Calculated properties

- orthorhombic PdNiZn2 (Pmmm, no. 47): DFT-PBE V/N 13 Å³/atom
- GeSn2N4 (Pm): DFT-PBEsol V/N 15 Å³/atom
- monoclinic Tl2Ti2AsPSe10 (Cm, no. 8): DFT (LDA) V/N 26 Å³/atom
- cubic BeCo2Si (Fm-3m, no. 225): MACE-MPA-0 (machine-learned potential) V/N 10 Å³/atom
- 4H-Au (P63/mmc): PET-OMat-S (machine-learned potential) V/N 18 Å³/atom; vs measured: Au (Fm-3m): volume = 16.96 Å³/atom (diffraction)
- trigonal Ni2In3 (P-3m1, no. 164): SevenNet-0 (machine-learned potential) V/N 18 Å³/atom; vs measured: volume = 17.65 Å³/atom (diffraction)
- HfZrO4 (I41/a): DFT (LDA) V/N 11 Å³/atom
- orthorhombic Ag5PS4 (Cmc21, no. 36): DFT-PBEsol V/N 19 Å³/atom
- triclinic AlInPO5 (P1, no. 1): DFT-PBEsol V/N 11 Å³/atom
- GaN: PET-OMAD-S (machine-learned potential) V/N 11 Å³/atom; vs measured: volume = 11.52 Å³/atom (diffraction)
- orthorhombic HfTiSi2 (Pmn21, no. 31): PET-MAD-S 1.6 (machine-learned potential) V/N 16 Å³/atom
- trigonal Ga8Te2Se3S3 (P3m1, no. 156): PBE+D3(BJ) V/N 25 Å³/atom
- cubic YbO (Fm-3m, no. 225): MACE-MPA-0 (machine-learned potential) V/N 13 Å³/atom; vs measured: volume = 14.35 Å³/atom (diffraction)
- rhombohedral NaLiTaNbO6 (R3, no. 146): RPBE V/N 13 Å³/atom
- tetragonal NaAgLi2S2 (P-4m2, no. 115): PBE+D3(BJ) V/N 18 Å³/atom
- orthorhombic B3NP2 (Imm2, no. 44): DFT-r2SCAN V/N 10 Å³/atom
- cubic Pt3Au (Pm-3m, no. 221): DFT-r2SCAN V/N 16 Å³/atom
- monoclinic NiPt7GeSi7 (Pm, no. 6): DFT-PBE V/N 15 Å³/atom
- Ba2LaNbO6 (C2/m): DFT-PBEsol V/N 16 Å³/atom; vs measured: volume = 16.10 Å³/atom (diffraction)
- tetragonal Sc2InN3 (I4/mmm, no. 139): DFT-PBE V/N 12 Å³/atom
- hexagonal InS (P63/mmc, no. 194): PBE+D3(BJ) V/N 26 Å³/atom; vs measured: InS (Pnnm): volume = 23.29 Å³/atom (diffraction)
- Li2N2S3O3 (C2): revPBE+D3(BJ) V/N 14 Å³/atom
- PtPdTe2Se2 (Pm): optB88-vdW V/N 24 Å³/atom
- tausonite (SrTiO3): PBEsol+U V/N 12 Å³/atom; vs measured: volume = 11.91 Å³/atom (diffraction)
- cubic Co3Cu (Pm-3m, no. 221): DFT-PBE V/N 11 Å³/atom
- trigonal GaInPSb (P3m1, no. 156): PET-OMat-S+D3(BJ) (machine-learned potential) V/N 27 Å³/atom
- orthorhombic Hf2TiC3 (Immm, no. 71): PET-OMat-S (machine-learned potential) V/N 12 Å³/atom
- alpha-CdSO4 (Pmn21): PET-OMAD-S (machine-learned potential) V/N 12 Å³/atom; vs measured: volume = 12.12 Å³/atom (diffraction)
- AlAs: PW91 V/N 23 Å³/atom; vs measured: volume = 22.67 Å³/atom (diffraction)
- tetragonal Mg2La (I41/amd, no. 141): DFT-PBE V/N 28 Å³/atom; vs measured: Mg2La (Fd-3m): volume = 28.14 Å³/atom (diffraction)
- Zr2CSi (Pmc21): MACE-MPA-0 (machine-learned potential) V/N 15 Å³/atom
- calcite-type AlBO3 (R-3c, no. 167): MACE-MPA-0 (machine-learned potential) V/N 8 Å³/atom; vs measured: volume = 7.91 Å³/atom (diffraction)